How well do first-principles methods describe NaTiS2 (R-3m)?

Lattice constant a
- calculated, LDA: 3.437 Å
- calculated, PBEsol: 3.474 Å
- lab: 3.469 Å (diffraction)

Volume
- calculated, PBE: 18.24 Å³/atom
- calculated, SevenNet-l3i5 (machine-learned potential): 18.49 Å³/atom
- calculated, PET-OMat-S (machine-learned potential): 18.49 Å³/atom
- calculated, PET-OMAD-S (machine-learned potential): 17.54 Å³/atom
- calculated, PBEsol: 17.49 Å³/atom
- calculated, LDA: 16.89 Å³/atom
- calculated, revTPSS: 17.88 Å³/atom
- calculated, MACE-MPA-0 (machine-learned potential): 18.34 Å³/atom
- lab: 17.87 Å³/atom (diffraction)

Lattice constant c
- calculated, PBEsol: 20.09 Å
- calculated, LDA: 19.82 Å
- lab: 20.58 Å
- lab: 20.6 Å (α-NaFeO2 type, hexagonal axes)